compound  space group  system  method  remark  result  observed
ReS4Sn  No. 8  -  r2SCAN+rVV10  -  density 5.889 g/cm³; mean distance to the nearest neighbour 2.425 Å; lattice constant a 12.21 Å; lattice constant b 3.291 Å; lattice constant c 6.199 Å; β of the conventional cell 101.3 °  -
Br2GaI  No. 12  -  PET-OMAD-S+D3(BJ) (machine-learned potential)  without LO-TO splitting  highest zone-center phonon 305 cm-1  -
AlP  No. 136  -  r²SCAN  without LO-TO splitting  highest zone-center phonon 467 cm-1  -
Ca3PBr3  Pm-3m  -1.5% uniaxial strain along [001]  HSEsol  -  calculated smallest direct gap 2.445 eV  -
GeS2Se2Ti  No. 156  -  LDA  -  density of states within about 0.4 eV of the Fermi level 0.304 states/eV per atom  -
omega-phase Ti  -  -1.2% uniaxial strain along [1-100]  PET-MAD-S 1.6 (machine-learned potential)  -  energy relative to the unstrained cell 1.064 meV/atom; uniaxial stress, positive in tension -1.688 GPa  -
As8Ga9N  No. 157  -  PET-MAD-S 1.6+D3(BJ) (machine-learned potential)  without LO-TO splitting  highest zone-center phonon 477 cm-1  -
ordered Cs0.5Rb1.5Se  No. 115  -  GGA-PBEsol  -  volume 43.4 Å³/atom  -
GaO4Ta  No. 65  -  PET-MAD-S 1.6 (machine-learned potential)  -  lowest optical phonon at the zone centre (negative if imaginary) 68.54 cm⁻¹  -
anatase-type NOTa  -  -  LC-ωPBE  -  calculated band gap 7.71 eV  NOTa (P21/c): band gap 2.5 eV (approximate value)
AlInS3  No. 160  -  PET-OMat-S+D3(BJ) (machine-learned potential)  -  bulk modulus 44 GPa  -
cuprite Cu2O  -  +2.25% uniaxial strain along [111]  rigid-ion Morse (force field)  -  volume 13.0 Å³/atom  unstrained Cu2O (Pn-3m): volume 12.96 Å³/atom (diffraction)
AsGa4P2Sb  No. 82  -  PET-OMat-S (machine-learned potential)  -  shear modulus (Hill average) 41.04 GPa; Young's modulus (Hill average) 100.6 GPa; highest zone-centre vibration of the computed cell 339.8 cm⁻¹; energy of mixing from Ga4P3Sb and Ga4As3Sb in the I-42m structure -2.840 meV/atom; Poisson's ratio (Hill average) 0.226; Vickers hardness (empirical estimate) 6.196 GPa  -
HgMgS4Zn2  No. 160  -1.2% biaxial strain in the (0001) plane  r²SCAN  -  calculated band gap 1.33 eV  -
I2Se2Zr  No. 12  -  r2SCAN+D3(BJ)  -  hole mass (harmonic mean over directions) 1.547 m_e  -
AsGaHf4N2  No. 187  -  PET-MAD-S 1.6 (machine-learned potential)  -  formation energy -1.30 eV/atom  -